Relaxed structures from a DFT study of Re on Be's site in BeO (P63mc)

They can include metastable forms and reference structures, such as a clean host or a free molecule. Learned potentials proposed many of the starting structures, and made any amorphous part.

A periodic cell (Be111O112Re, atomic moments summing to 0.9 μB), relaxed in r2SCAN with forces of up to 0.30 eV/Å left:
224
Lattice="-1.3454 11.6517 -4.3705 -9.4179 6.991 4.3705 9.4179 -2.3303 8.741" pbc="T T T"
O -1.346 8.544 -2.722
O -2.711 10.851 -2.715
O 0.006 10.871 -2.723
O -4.065 13.198 -2.717
Be -1.346 10.1 -2.187
Be -2.706 12.418 -2.171
O 0.069 3.515 -0.617
O -1.375 5.514 -0.534
O -2.699 7.788 -0.534
O 0.003 7.793 -0.535
O -4.044 10.098 -0.533
O -1.348 10.104 -0.536
O 1.348 10.104 -0.535
O -5.386 12.423 -0.533
O -2.708 12.42 -0.516
O -6.715 14.748 -0.54
Re -0.126 1.53 -0.349
Be -1.344 3.986 0.014
Be -2.705 6.246 0.004
Be 0.013 6.248 -0.004
Be -4.04 8.552 -0.001
Be -1.346 8.556 -0.002
Be 1.351 8.557 -0.001
Be -5.381 10.876 0.002
Be -2.695 10.874 0.003
Be -0.001 10.877 -0.002
Be -6.721 13.205 -0.002
Be -4.039 13.206 0.002
Be -8.055 15.514 0.001
Be -9.366 17.823 0.006
O -4.034 3.882 1.648
O -6.692 8.559 1.621
O -4.019 8.55 1.647
O -8.035 10.903 1.616
O -0.008 10.875 1.65
O 2.669 10.878 1.644
O -6.712 13.221 1.645
O -1.345 13.206 1.648
O -5.375 15.544 1.647
O -1.342 3.9 1.652
O 1.36 3.899 1.657
O -5.378 6.215 1.653
O -2.691 6.224 1.656
O 0.005 6.221 1.65
O 2.7 6.221 1.658
O -1.339 8.549 1.65
O 1.346 8.547 1.652
O 4.034 8.545 1.654
O -5.367 10.884 1.651
O -2.687 10.877 1.653
O -9.413 13.21 1.653
O -4.031 13.21 1.651
O -8.067 15.534 1.652
O -0.019 1.55 1.782
Be 1.345 0.777 2.193
Be -2.686 3.106 2.182
Be 0.005 3.112 2.196
Be 2.692 3.104 2.189
Be -4.03 5.439 2.185
Be 1.35 5.447 2.194
Be 4.034 5.426 2.186
Be -1.342 5.45 2.191
Be -5.351 7.773 2.186
Be -2.679 7.774 2.188
Be 0.002 7.771 2.184
Be 2.687 7.767 2.188
Be -6.711 10.108 2.176
Be -4.026 10.102 2.184
Be -1.347 10.1 2.185
Be 1.329 10.099 2.183
Be 3.994 10.098 2.183
Be -5.373 12.438 2.183
Be -2.687 12.431 2.182
Be -0.004 12.428 2.182
Be -8.05 12.458 2.188
Be -9.415 14.767 2.186
Be -6.716 14.77 2.184
Be -4.035 14.762 2.179
Be -8.068 17.089 2.187
O 6.279 9.822 3.741
O 4.042 0.778 3.837
O -2.685 3.107 3.833
O 2.686 3.097 3.84
O 5.381 3.101 3.836
O -6.691 5.387 3.834
O -4.02 5.43 3.834
O -1.343 5.44 3.84
O 1.341 5.438 3.843
O 4.016 5.399 3.837
O -7.74 7.637 3.758
O 5.311 7.653 3.835
O -5.292 7.77 3.836
O -2.661 7.771 3.839
O 0.001 7.765 3.836
O 2.663 7.753 3.838
O -6.7 10.116 3.83
O -4.018 10.103 3.835
O -1.351 10.098 3.836
O 1.306 10.097 3.834
O 3.909 10.09 3.834
O -5.368 12.438 3.834
O -2.684 12.432 3.834
O -0.001 12.428 3.834
O -8.014 12.525 3.838
O -6.709 14.791 3.835
O -4.037 14.759 3.827
O 1.353 0.773 3.851
O 0.001 3.118 3.854
Be 4.033 -0.772 4.366
Be 2.691 1.549 4.373
Be -0.003 1.552 4.363
Be 5.383 1.553 4.373
Be -4.028 3.88 4.368
Be -1.343 3.886 4.373
Be 1.345 3.884 4.375
Be 4.028 3.863 4.374
Be -5.359 6.209 4.365
Be -2.683 6.216 4.37
Be -0.001 6.213 4.371
Be 2.684 6.201 4.372
Be 5.353 6.154 4.375
Be 6.636 8.418 4.394
Be -3.992 8.548 4.374
Be -1.332 8.546 4.373
Be 1.332 8.543 4.372
Be 4.001 8.518 4.364
Be -6.619 8.556 4.384
Be 5.225 10.837 4.395
Be -5.357 10.885 4.368
Be -2.685 10.881 4.37
Be -0.018 10.877 4.371
Be 2.628 10.877 4.374
Be -7.997 10.982 4.387
Be -4.029 13.204 4.365
Be -1.342 13.203 4.368
Be -6.694 13.251 4.375
Be -5.373 15.549 4.369
Be -2.691 15.52 4.351
O 6.684 -0.77 5.989
O 2.688 1.551 6.024
O 5.382 1.552 6.027
O -1.344 3.89 6.025
O 1.346 3.887 6.027
O 4.033 3.875 6.025
O 6.72 3.89 6.017
O -5.378 6.217 6.018
O -2.683 6.217 6.022
O 0.001 6.215 6.025
O 2.686 6.207 6.024
O 5.373 6.197 6.025
O -6.713 8.545 6.025
O -4.022 8.547 6.025
O -1.337 8.544 6.025
O 1.34 8.543 6.024
O 4.027 8.539 6.015
O -5.378 10.87 6.02
O -2.688 10.871 6.021
O -0.006 10.874 6.021
O 2.675 10.872 6.023
O -4.039 13.184 6.013
O -1.345 13.197 6.02
O 1.348 13.196 6.016
O -2.704 15.489 5.986
Be 6.735 0.772 6.55
Be 0.001 3.105 6.548
Be -4.033 5.443 6.549
Be 2.687 7.763 6.548
Be -1.348 14.754 6.548
Be 4.032 0.777 6.553
Be 2.689 3.103 6.553
Be 5.381 3.105 6.555
Be 8.064 3.133 6.556
Be -1.342 5.44 6.559
Be 1.341 5.437 6.561
Be 4.032 5.428 6.556
Be 6.723 5.44 6.558
Be -5.371 7.768 6.558
Be -2.684 7.77 6.553
Be 0.002 7.764 6.561
Be 5.364 7.753 6.563
Be -4.033 10.097 6.556
Be -1.345 10.098 6.554
Be 1.337 10.099 6.556
Be 4.017 10.089 6.564
Be -2.691 12.42 6.554
Be 0.001 12.424 6.554
Be 2.692 12.423 6.554
Be -4.057 14.72 6.556
O 4.032 0.78 8.206
O 6.754 0.758 8.209
O 0.002 3.102 8.195
O 2.692 3.106 8.201
O 5.381 3.107 8.207
O -4.037 5.443 8.197
O -1.343 5.44 8.219
O 1.34 5.44 8.222
O 4.038 5.43 8.202
O -2.691 7.772 8.199
O 0.002 7.763 8.221
O 2.696 7.769 8.191
O -1.342 10.098 8.202
O 1.345 10.102 8.201
O -2.692 12.412 8.206
O 0.004 12.423 8.205
O -1.353 14.755 8.201
Be 2.689 1.555 8.739
Be 5.381 1.556 8.742
Be 1.345 3.873 8.73
Be 4.034 3.881 8.742
Be -2.703 6.223 8.724
Be 2.703 6.221 8.727
Be -1.351 8.551 8.732
Be 1.362 8.552 8.726
Be -2.69 10.867 8.739
Be 0.002 10.874 8.742
Be -1.343 13.192 8.739
Be -0.004 6.214 8.755
O 1.352 3.861 10.371
O -1.359 8.567 10.371
O -0.006 6.215 10.472
Be 2.703 3.089 10.925
Be -1.481 5.352 10.887
Be 1.441 5.396 10.893
Be 0.02 7.891 10.895

A periodic cell (Be111O112Re, charge +2, atomic moments summing to 1 μB), relaxed in r2SCAN with forces of up to 0.13 eV/Å left:
224
Lattice="-1.3454 11.6517 -4.3705 -9.4179 6.991 4.3705 9.4179 -2.3303 8.741" pbc="T T T"
O -1.345 8.55 -2.722
O -2.699 10.865 -2.717
O 0.008 10.87 -2.72
O -4.047 13.201 -2.716
Be -1.342 10.088 -2.165
Be -2.735 12.401 -2.131
O 0.03 3.383 -0.598
O -1.363 5.486 -0.534
O -2.692 7.783 -0.535
O 0.003 7.784 -0.534
O -4.037 10.1 -0.53
O -1.345 10.104 -0.533
O 1.346 10.102 -0.533
O -5.379 12.425 -0.53
O -2.695 12.424 -0.523
O -6.714 14.748 -0.536
Re -0.063 1.509 -0.29
Be -1.416 4.007 0.042
Be -2.706 6.25 0.007
Be 0.006 6.252 0.007
Be -4.03 8.55 0.002
Be -1.343 8.553 0.007
Be 1.351 8.553 0.005
Be -5.374 10.878 0.004
Be -2.689 10.869 0.016
Be 0.001 10.871 0.014
Be -6.719 13.205 0.001
Be -4.039 13.207 0.014
Be -1.342 13.203 0.015
Be -8.049 15.503 0.005
Be -9.345 17.74 0.041
O -4.03 3.881 1.65
O -6.693 8.555 1.628
O -8.047 10.898 1.63
O 2.678 10.877 1.649
O -6.715 13.214 1.65
O -5.375 15.537 1.65
O 0.003 1.553 1.735
O -1.343 3.891 1.653
O 1.352 3.891 1.658
O -5.376 6.214 1.655
O -2.687 6.22 1.656
O 0.003 6.218 1.654
O 2.694 6.217 1.657
O -4.021 8.549 1.65
O -1.339 8.548 1.653
O 1.345 8.547 1.654
O 4.034 8.544 1.655
O -5.374 10.878 1.656
O -2.689 10.876 1.655
O -0.004 10.876 1.654
O -9.415 13.21 1.654
O -4.032 13.206 1.654
O -1.344 13.205 1.652
O -8.066 15.533 1.654
Be 1.387 0.751 2.229
Be -2.696 3.114 2.205
Be 2.703 3.11 2.207
Be 0.001 3.152 2.23
Be -4.026 5.439 2.19
Be 4.033 5.43 2.189
Be -1.342 5.462 2.203
Be 1.349 5.459 2.205
Be -5.337 7.766 2.18
Be -2.676 7.775 2.19
Be 0.002 7.776 2.192
Be 2.681 7.767 2.19
Be -6.705 10.11 2.173
Be -4.025 10.101 2.189
Be -1.345 10.1 2.192
Be 1.332 10.098 2.188
Be 3.991 10.092 2.177
Be -5.373 12.434 2.187
Be -2.687 12.428 2.19
Be 0 12.426 2.189
Be -8.052 12.467 2.18
Be -9.412 14.766 2.189
Be -6.715 14.765 2.188
Be -4.037 14.757 2.185
Be -8.051 17.077 2.2
O 1.352 0.773 3.846
O 4.04 0.777 3.841
O -2.684 3.104 3.839
O 0.002 3.11 3.849
O 2.689 3.101 3.842
O 5.383 3.106 3.839
O -6.692 5.396 3.835
O -4.02 5.431 3.837
O -1.34 5.436 3.845
O 1.343 5.434 3.847
O 4.023 5.416 3.839
O -7.817 7.655 3.771
O 5.34 7.708 3.835
O -5.321 7.765 3.837
O -2.671 7.767 3.841
O 0.001 7.765 3.844
O 2.676 7.758 3.841
O 6.434 9.928 3.771
O -6.73 10.096 3.843
O -4.03 10.1 3.84
O -1.348 10.098 3.841
O 1.323 10.096 3.839
O 3.965 10.09 3.836
O -5.378 12.431 3.838
O -2.687 12.429 3.839
O 0 12.429 3.838
O -8.044 12.482 3.838
O -6.717 14.776 3.838
O -4.037 14.757 3.834
Be -2.691 15.504 4.341
Be 4.031 -0.775 4.371
Be 2.696 1.553 4.384
Be 5.379 1.559 4.371
Be -4.029 3.88 4.374
Be -1.345 3.886 4.383
Be 1.351 3.884 4.383
Be 4.034 3.873 4.376
Be -5.346 6.201 4.375
Be -2.68 6.216 4.374
Be 0.002 6.216 4.376
Be 2.686 6.206 4.375
Be 5.356 6.167 4.376
Be 6.652 8.368 4.42
Be -3.99 8.548 4.376
Be -1.336 8.547 4.373
Be 1.335 8.543 4.373
Be 3.999 8.522 4.376
Be -6.569 8.567 4.415
Be -5.351 10.89 4.377
Be -2.684 10.877 4.373
Be -0.012 10.876 4.372
Be 2.638 10.875 4.376
Be 5.194 10.897 4.42
Be -7.973 11 4.417
Be -6.701 13.242 4.377
Be -4.031 13.2 4.368
Be -1.343 13.196 4.369
Be 1.342 13.201 4.368
Be -5.379 15.542 4.367
O 6.696 -0.769 5.997
O 2.691 1.552 6.026
O 5.383 1.554 6.029
O -1.343 3.887 6.03
O 1.348 3.885 6.03
O 4.036 3.88 6.025
O 6.722 3.893 6.02
O -5.375 6.214 6.022
O -2.683 6.214 6.028
O 0.002 6.213 6.038
O 2.689 6.209 6.029
O 5.377 6.209 6.024
O -6.715 8.543 6.027
O -4.027 8.546 6.025
O -1.338 8.545 6.03
O 1.342 8.543 6.029
O 4.033 8.541 6.021
O -5.382 10.87 6.023
O -2.69 10.874 6.025
O -0.002 10.876 6.024
O 2.686 10.871 6.024
O -4.04 13.192 6.02
O -1.344 13.205 6.029
O 1.352 13.195 6.019
O -2.7 15.503 5.997
Be 6.716 0.786 6.54
Be 8.061 3.145 6.549
Be -1.346 5.435 6.547
Be 1.351 5.433 6.549
Be 0.001 7.773 6.548
Be -4.064 14.722 6.546
Be -1.342 14.743 6.539
Be 4.03 0.777 6.557
Be 0.003 3.102 6.551
Be 2.695 3.102 6.556
Be 5.379 3.111 6.556
Be -4.03 5.434 6.553
Be 4.035 5.429 6.557
Be 6.722 5.442 6.559
Be -5.356 7.76 6.572
Be -2.685 7.771 6.551
Be 2.686 7.764 6.552
Be 5.359 7.75 6.574
Be -4.03 10.098 6.56
Be -1.345 10.103 6.553
Be 1.338 10.1 6.556
Be 4.012 10.085 6.574
Be -2.692 12.421 6.554
Be 0.003 12.422 6.554
Be 2.693 12.42 6.558
O 4.039 0.777 8.21
O 6.755 0.759 8.214
O 0.003 3.1 8.201
O 2.696 3.105 8.206
O 5.385 3.108 8.21
O -4.037 5.441 8.203
O -1.338 5.441 8.237
O 1.342 5.44 8.235
O 4.042 5.435 8.206
O -2.692 7.774 8.202
O 0.003 7.762 8.235
O 2.698 7.771 8.201
O -1.344 10.102 8.206
O 1.347 10.102 8.205
O -2.689 12.43 8.21
O 0.004 12.43 8.21
O -1.345 14.792 8.213
Be 0.004 6.215 8.641
Be 5.358 1.571 8.748
Be 1.35 3.858 8.718
Be 4.037 3.885 8.74
Be -2.716 6.23 8.712
Be 2.717 6.226 8.718
Be -1.362 8.561 8.72
Be 1.369 8.56 8.719
Be -2.693 10.874 8.739
Be 0.002 10.874 8.739
Be -1.341 13.174 8.748
O 1.356 3.859 10.374
O -1.36 8.565 10.376
O -0.002 6.211 10.592
Be -1.464 5.368 10.767
Be 1.471 5.372 10.818
Be 0.007 7.907 10.822
Be 2.718 3.076 10.919

A periodic cell (Be111O112Re, charge +4, atomic moments summing to 1 μB), relaxed in r2SCAN with forces of up to 0.10 eV/Å left:
224
Lattice="-1.3454 11.6517 -4.3705 -9.4179 6.991 4.3705 9.4179 -2.3303 8.741" pbc="T T T"
O -1.342 8.541 -2.72
O -2.7 10.846 -2.697
O 0.005 10.86 -2.718
O -4.06 13.204 -2.696
Be -1.339 10.064 -2.141
Be -2.827 12.343 -2.108
O 0.018 3.313 -0.522
O -1.36 5.471 -0.53
O -2.69 7.777 -0.531
O 0.004 7.771 -0.528
O -4.038 10.094 -0.526
O -1.343 10.094 -0.525
O 1.345 10.095 -0.531
O -5.381 12.421 -0.526
O -2.692 12.422 -0.542
O -6.714 14.747 -0.534
Re -0.095 1.519 -0.317
Be 0.005 6.245 0.017
Be -2.712 6.253 0.011
Be -4.028 8.543 0.008
Be -1.341 8.541 0.015
Be 1.348 8.544 0.012
Be -5.37 10.874 0.01
Be -2.687 10.853 0.023
Be 0.001 10.859 0.018
Be 2.675 10.872 0.008
Be -6.72 13.205 0.008
Be -4.047 13.204 0.021
Be -1.341 13.193 0.006
Be -8.049 15.491 0.006
Be -5.383 15.532 0.01
Be -1.491 4.035 0.074
Be -9.365 17.663 0.065
O 0.02 1.564 1.581
O -6.706 8.55 1.631
O -8.05 10.883 1.63
O -0.001 10.872 1.649
O -1.345 13.196 1.636
O -4.032 3.88 1.653
O -1.351 3.895 1.666
O 1.358 3.897 1.669
O -5.38 6.211 1.655
O -2.689 6.217 1.662
O 0.001 6.215 1.667
O 2.695 6.217 1.66
O -4.027 8.543 1.655
O -1.339 8.541 1.66
O 1.347 8.542 1.66
O 4.046 8.545 1.653
O -5.38 10.87 1.658
O -2.69 10.872 1.652
O 2.692 10.869 1.651
O -9.415 13.199 1.656
O -6.721 13.204 1.655
O -4.035 13.197 1.652
O -8.067 15.526 1.654
O -5.38 15.53 1.653
Be 1.451 0.712 2.235
Be -2.713 3.121 2.231
Be 2.718 3.114 2.222
Be 0.003 3.225 2.241
Be -4.031 5.439 2.193
Be 4.04 5.434 2.188
Be -1.349 5.48 2.216
Be 1.355 5.479 2.215
Be -5.339 7.757 2.177
Be -2.68 7.776 2.191
Be 0.003 7.778 2.195
Be 2.689 7.771 2.189
Be -6.699 10.108 2.172
Be -4.024 10.097 2.188
Be -1.343 10.097 2.19
Be 1.338 10.095 2.185
Be 4.014 10.084 2.177
Be -5.377 12.427 2.189
Be -2.688 12.419 2.188
Be 0.002 12.416 2.185
Be -8.058 12.462 2.184
Be -4.051 14.738 2.181
Be -9.41 14.755 2.196
Be -6.721 14.754 2.192
Be -8.042 17.058 2.209
O 1.345 0.77 3.821
O 4.037 0.773 3.84
O -2.687 3.104 3.849
O -0.001 3.101 3.828
O 2.69 3.097 3.842
O 5.379 3.105 3.838
O -6.706 5.403 3.835
O -4.028 5.432 3.842
O 4.025 5.416 3.836
O -7.902 7.677 3.808
O 5.354 7.718 3.837
O -5.349 7.764 3.835
O -2.679 7.761 3.844
O 2.686 7.759 3.84
O -6.731 10.092 3.847
O -4.032 10.095 3.838
O -1.347 10.094 3.837
O 1.328 10.091 3.835
O 3.984 10.091 3.837
O -5.38 12.427 3.841
O -2.688 12.424 3.835
O 0.001 12.421 3.833
O -8.053 12.458 3.843
O -4.039 14.747 3.827
O -6.718 14.768 3.842
O -1.336 5.437 3.869
O 1.336 5.435 3.864
O 0.001 7.754 3.862
O 6.489 9.949 3.961
Be -2.684 15.419 4.321
Be 2.698 1.548 4.385
Be 5.366 1.569 4.372
Be -1.352 3.876 4.381
Be 1.359 3.873 4.378
Be 4.037 3.873 4.378
Be -5.358 6.199 4.378
Be -2.696 6.217 4.369
Be 0.004 6.217 4.369
Be 2.698 6.21 4.368
Be 5.356 6.157 4.372
Be -3.994 8.549 4.372
Be 1.345 8.545 4.363
Be 4.007 8.522 4.378
Be -6.536 8.603 4.437
Be -1.344 8.551 4.363
Be -5.333 10.896 4.38
Be -2.682 10.873 4.37
Be -0.01 10.869 4.367
Be 2.631 10.872 4.371
Be -7.914 11.012 4.447
Be -6.7 13.242 4.381
Be -4.032 13.188 4.371
Be -1.338 13.173 4.366
Be 1.339 13.192 4.367
Be -5.383 15.535 4.37
Be 6.671 8.281 4.459
Be 5.13 10.944 4.46
O 6.717 -0.766 5.99
O 2.694 1.541 6.02
O 5.387 1.547 6.029
O -1.345 3.878 6.035
O 1.353 3.866 6.016
O 4.039 3.872 6.025
O 6.727 3.882 6.023
O -5.38 6.209 6.022
O -2.69 6.208 6.038
O 2.701 6.206 6.019
O 5.38 6.2 6.022
O -6.712 8.541 6.027
O -4.032 8.543 6.019
O 1.349 8.548 6.021
O 4.035 8.538 6.024
O -1.347 8.553 6.021
O -5.382 10.869 6.021
O -2.693 10.877 6.02
O -0.003 10.875 6.021
O 2.685 10.871 6.021
O -4.036 13.201 6.02
O -1.343 13.203 6.024
O 1.35 13.195 6.019
O -2.681 15.512 5.989
O -0.008 6.205 6.15
Be 6.712 0.78 6.535
Be 0.012 3.08 6.54
Be -1.395 5.403 6.475
Be 1.415 5.389 6.511
Be -2.693 7.782 6.539
Be -0.001 7.844 6.508
Be 2.691 7.762 6.545
Be -1.35 10.118 6.547
Be -4.053 14.739 6.547
Be -1.344 14.732 6.533
Be 4.032 0.767 6.554
Be 2.707 3.083 6.553
Be 5.383 3.106 6.557
Be 8.065 3.142 6.55
Be -4.047 5.421 6.551
Be 4.048 5.417 6.556
Be 6.726 5.431 6.563
Be 5.343 7.725 6.587
Be -5.344 7.751 6.576
Be -4.027 10.1 6.559
Be 1.338 10.111 6.552
Be 3.985 10.075 6.587
Be -2.693 12.421 6.552
Be 0.003 12.419 6.552
Be 2.687 12.42 6.561
Be 0.034 6.225 8.143
O 4.039 0.771 8.21
O 6.754 0.756 8.22
O 0.011 3.085 8.186
O 2.699 3.096 8.203
O 5.386 3.105 8.214
O -4.044 5.437 8.198
O 1.369 5.423 8.204
O 4.045 5.432 8.205
O -2.699 7.781 8.189
O 0.006 7.785 8.22
O 2.701 7.766 8.196
O -1.345 10.103 8.203
O 1.351 10.101 8.204
O -2.691 12.423 8.21
O 0.006 12.423 8.21
O -1.347 14.773 8.216
O -1.329 5.441 8.356
Be 1.357 3.839 8.702
Be 4.038 3.882 8.738
Be 2.732 6.226 8.706
Be -2.782 6.269 8.692
Be -1.38 8.574 8.697
Be 1.391 8.57 8.699
Be -2.696 10.87 8.74
Be 0.004 10.87 8.738
Be 5.331 1.582 8.754
Be -1.34 13.14 8.75
Be -1.365 5.419 10.198
O 1.35 3.863 10.369
O -1.357 8.55 10.37
Be 0.007 7.871 10.637
Be 1.462 5.371 10.727
O -0.001 6.214 10.729
Be 2.72 3.071 10.915

A periodic cell (Be111O112Re, charge -5), relaxed in r2SCAN with forces of up to 0.39 eV/Å left:
224
Lattice="-1.3454 11.6517 -4.3705 -9.4179 6.991 4.3705 9.4179 -2.3303 8.741" pbc="T T T"
O -1.36 8.507 -2.687
O -4.049 13.203 -2.714
O -2.677 10.881 -2.65
O 0.042 10.752 -2.521
Be -1.317 10.095 -2.142
Be -2.681 12.442 -2.127
O -0.075 3.524 -0.544
O -1.406 5.543 -0.52
O -2.723 7.794 -0.519
O -0.015 7.811 -0.515
O -4.055 10.096 -0.528
O -1.372 10.091 -0.473
O 1.382 10.079 -0.473
O -5.386 12.427 -0.533
O -2.733 12.413 -0.464
O -6.719 14.745 -0.523
Be -1.391 3.972 0.032
Be 0.022 6.218 -0.019
Be -2.721 6.254 0.007
Be 1.353 8.545 0.012
Be -4.062 8.557 0.007
Be -1.358 8.557 0.013
Be -5.388 10.875 0.005
Be -2.704 10.872 0.022
Be 0.005 10.897 -0.017
Be 2.7 10.864 0.027
Be -6.727 13.203 0.012
Be -4.042 13.202 0.018
Be -8.1 15.546 0
Be -5.396 15.54 -0.004
Be 1.358 0.728 1.636
O -5.405 6.206 1.631
O -6.698 8.609 1.575
O 4.038 8.555 1.642
O -8.051 10.916 1.63
O -5.358 10.905 1.641
O -6.708 13.216 1.646
O -5.382 15.54 1.644
O -4.035 3.878 1.656
O -1.372 3.924 1.688
O 1.374 3.895 1.73
O -2.721 6.23 1.663
O -0.006 6.217 1.655
O 2.705 6.226 1.656
O -4.056 8.549 1.657
O -1.359 8.534 1.67
O 1.342 8.531 1.667
O -0.005 10.843 1.688
O -2.696 10.866 1.674
O 2.68 10.866 1.67
O -9.431 13.207 1.653
O -4.039 13.219 1.66
O -1.361 13.195 1.657
O -8.062 15.506 1.663
O -0.067 1.622 1.969
Be -2.683 3.101 2.183
Be 2.71 3.094 2.239
Be -4.072 5.44 2.184
Be 1.359 5.432 2.158
Be 4.055 5.45 2.191
Be -1.36 5.455 2.184
Be -5.455 7.769 2.199
Be -2.721 7.776 2.19
Be -0.005 7.758 2.182
Be 2.71 7.768 2.187
Be -6.735 10.133 2.241
Be -4.05 10.105 2.2
Be -1.348 10.095 2.193
Be 1.337 10.092 2.192
Be 4.042 10.098 2.194
Be -8.076 12.439 2.237
Be -5.378 12.44 2.199
Be -2.688 12.432 2.194
Be -0.001 12.423 2.162
Be -9.425 14.758 2.199
Be -6.728 14.755 2.193
Be -4.043 14.764 2.185
Be -8.065 17.067 2.234
Be 0.009 3.127 2.251
O 6.433 9.982 3.686
O -2.701 3.107 3.839
O 5.376 3.076 3.843
O -6.737 5.406 3.812
O -4.056 5.44 3.83
O 4.016 5.409 3.837
O -1.364 5.457 3.834
O 1.339 5.453 3.837
O 5.268 7.677 3.797
O -5.404 7.775 3.829
O -2.709 7.772 3.833
O -0.013 7.771 3.833
O 2.664 7.762 3.831
O -4.007 10.105 3.845
O -1.345 10.093 3.844
O 1.329 10.09 3.843
O 3.966 10.094 3.835
O -6.558 10.258 3.832
O -2.696 12.417 3.83
O 0.01 12.421 3.828
O -5.342 12.488 3.841
O -8.047 12.612 3.805
O -6.701 14.799 3.841
O -4.039 14.77 3.817
O 4.07 0.747 3.878
O 2.696 3.11 3.884
O -0.008 3.159 3.906
O 1.359 0.766 4.008
Be -8.195 6.315 4.224
Re -9.017 8.411 4.228
Be 0.028 1.533 4.332
Be 4.067 8.524 4.341
Be 2.673 1.518 4.363
Be 5.386 1.537 4.387
Be -1.357 3.892 4.368
Be 1.348 3.891 4.377
Be 4.038 3.875 4.369
Be -5.464 6.236 4.362
Be -2.722 6.222 4.356
Be -0.004 6.215 4.356
Be 2.692 6.213 4.355
Be 5.378 6.224 4.351
Be -4.083 8.547 4.369
Be -1.362 8.545 4.362
Be 1.347 8.541 4.359
Be -5.321 10.947 4.399
Be -2.684 10.876 4.382
Be -0.003 10.877 4.375
Be 2.678 10.862 4.375
Be 5.361 10.854 4.353
Be -6.73 13.224 4.36
Be -4.012 13.229 4.379
Be -1.335 13.206 4.416
Be 1.339 13.203 4.384
Be -5.367 15.547 4.375
Be -6.845 8.662 4.458
Be 7.135 8.79 4.495
Be -8.046 10.418 4.488
O -2.684 15.535 5.945
O 6.672 -0.749 5.971
O 2.712 1.54 6.033
O 5.371 1.56 6.032
O -1.37 3.891 5.993
O 1.351 3.879 6.013
O 4.055 3.89 6.005
O 6.709 3.886 6.026
O -5.379 6.202 6.028
O -2.706 6.218 5.996
O -0.001 6.209 5.999
O 2.694 6.211 6.008
O 5.379 6.213 6.024
O -4.014 8.526 6.022
O -1.347 8.532 5.999
O 1.357 8.534 5.998
O 4.045 8.534 6.015
O -2.707 10.818 6.025
O 0.013 10.816 6.021
O 2.708 10.834 6.028
O -1.377 13.005 5.989
O 1.414 13.066 6.028
O -4.025 13.197 6.013
O -5.349 10.899 6.051
O -6.582 8.58 6.153
Be -0.022 3.085 6.515
Be 2.719 3.086 6.514
Be -4.05 5.438 6.545
Be -1.367 5.431 6.514
Be 1.352 5.421 6.541
Be 4.044 5.437 6.542
Be -2.687 7.766 6.546
Be 0.006 7.779 6.521
Be 2.703 7.766 6.541
Be 5.404 7.772 6.531
Be -0.022 12.406 6.544
Be 4.035 0.77 6.568
Be 6.741 0.784 6.551
Be 5.383 3.106 6.561
Be 8.063 3.107 6.572
Be 6.718 5.439 6.56
Be -5.359 7.752 6.596
Be -4.041 10.076 6.561
Be -1.348 10.087 6.554
Be 1.353 10.083 6.558
Be 4.052 10.079 6.55
Be -2.683 12.401 6.558
Be 2.713 12.379 6.57
Be -3.984 14.763 6.592
Be -1.205 15.07 6.621
O -0.052 3.084 8.107
O 2.761 3.076 8.102
O -1.38 5.428 8.116
O 0.009 7.81 8.125
O 4.04 0.761 8.213
O 6.705 0.792 8.21
O 5.375 3.113 8.213
O -4.032 5.441 8.192
O 1.344 5.416 8.163
O 4.032 5.435 8.187
O -2.68 7.768 8.189
O 2.686 7.773 8.179
O -1.348 10.088 8.201
O 1.351 10.099 8.203
O -2.729 12.36 8.214
O 0.001 12.388 8.214
O -1.423 14.574 8.222
Be 1.35 3.775 8.637
Be -0.037 6.228 8.609
Be 5.375 1.547 8.741
Be -1.332 3.878 8.712
Be 4.017 3.879 8.725
Be -2.692 6.217 8.722
Be 2.676 6.208 8.714
Be 1.343 8.549 8.747
Be -2.703 10.851 8.747
Be -1.381 13.149 8.745
Be -1.334 8.539 8.76
Be -0.001 10.866 8.752
O 1.401 3.298 10.041
O -0.167 6.344 10.114
O -1.392 8.59 10.377
Be 2.654 3.022 10.874
Be -1.349 5.447 10.869
Be 1.241 5.971 10.915
Be 0.064 7.726 11.048
O 0.867 4.71 11.559
